Calculated properties

RbKSe (F-43m, #216) by DD-r²SCANH => theoretical band-gap energy 3.90 eV
Cs2HfCl4Br2 (I4/mmm, #139) by r2SCAN => theoretical band-gap energy 4.10 eV
TiSi2C3 (P3m1, #156), -2% uniaxial deformation along [0001] by TPSS => theoretical band-gap energy 1.24 eV
rhodium monoarsenide (RhAs) (P6_3/mmc, #194) by HSE06 => theoretical band-gap energy 0.00 eV; vs expt.: RhAs (B31, Pnma): band gap 0 eV (a metal, no gap)
hexagonal-diamond Ge (P63/mmc), -1.2% biaxial strain in the (11-20) plane by GFN1-xTB (tight binding) => theoretical band-gap energy 0.00 eV
magnesium germanium nitride (MgGeN2) (R-3m, #166), ε_biax = +3% in the (10-10) plane, all other strains zero by PBEsol => theoretical band-gap energy 1.92 eV; vs expt.: MgGeN2 (Pna21): band gap 4.28 eV (film, optical transmittance)
Au2AlGaS4 (I-4) by PBEsol => theoretical band-gap energy 0.30 eV
Ti2W3 (R-3m, #166), +2% isotropic strain within the (0001) plane by r2SCAN => theoretical band-gap energy 0.00 eV
zinc-blende beryllium sulfide (F-43m, #216), +1% isotropic strain within the (110) plane by HSE06 => theoretical band-gap energy 4.11 eV; vs expt.: unstrained BeS (F-43m): band gap 5.5 eV
In2BaCl2Br2 (C2/m, #12) by M08-HX => theoretical band-gap energy 4.60 eV
WMoSSe3 (P3m1) by HSE06+D3(BJ) => theoretical band-gap energy 1.10 eV
GaBNP (Pmc2_1, #26), at the lattice parameters of AlBNP by HSE06 => theoretical band-gap energy 0.96 eV
silver aluminum telluride (AgAlTe2) (P-4m2, #115) by M06-2X => theoretical band-gap energy 3.63 eV; vs expt.: AgAlTe2 (chalcopyrite, I-42d): band gap 2.35 eV
ordered Cd0.25Zn0.75O (R3m, #160) by HSEsol => theoretical band-gap energy 1.54 eV; vs expt.: Cd0.25Zn0.75O (alloy, P63mc): band gap 2.46 eV (film, near-band-edge luminescence)
AgNCO (Cmcm), +2% biaxial strain in the (100) plane by rVV10 => theoretical band-gap energy 1.76 eV; vs expt.: unstrained AgNCO (Cmcm): optical gap 4.0 eV (optical)
NaLa2TaO6 (P21/c), +0.75% shear strain between [010] and [100] by HSE06 => theoretical band-gap energy 5.74 eV
ScAgSn (Imm2), on the lattice of ScAgGa by HSE06 => theoretical band-gap energy 0.00 eV
Rb2CuBi (Cmcm, #63) by HSE06 => theoretical band-gap energy 1.14 eV
Y5Ta2O12 (C2/m, #12) by HISS+SOC (remark: doubtful: a missing or small moment may come from starting with too little spin, or none) => theoretical band-gap energy 0.00 eV
YZnPO (P4/nmm, #129) by AM05 => theoretical band-gap energy 1.32 eV
TiFeNiAl (F-43m, #216), +4.5% isotropic strain within the (001) plane by PBEsol+SOC => theoretical band-gap energy 0.00 eV
BeSnAs2 (I-42d, #122), at the lattice parameters of BeSnP2 by HSE06 => theoretical band-gap energy 1.16 eV
MgCd4Te5 (R3m), +2.25% uniaxial strain along [1-100] by HSE06 => theoretical band-gap energy 1.63 eV
Ba2GeSe4 (Ama2), -1.6% biaxial strain in the (001) plane by BLYP => theoretical band-gap energy 2.04 eV
RbLi2As (R3m) by LC-ωPBE => theoretical band-gap energy 4.78 eV
B4CO4 (I-4, #82) by HLE17 => theoretical band-gap energy 6.76 eV
ordered Cs0.4Na0.6H (C2/m, #12) by r2SCAN => theoretical band-gap energy 3.35 eV
Pd4InGaAl4 (C2/m), -1% uniaxial strain along [001] by HISS => theoretical band-gap energy 0.00 eV
Hf2ZrSeTe5 (P3m1, #156) by HISS+SOC => theoretical band-gap energy 0.00 eV
LaAu2Zn2B (P4/mmm, #123) by HSE06 => theoretical band-gap energy 0.00 eV
SrGeN2 (I-42d, #122) by LDA => theoretical band-gap energy 2.87 eV
Zn3LaAl8 (P3m1, #156) by HISS => theoretical band-gap energy 0.00 eV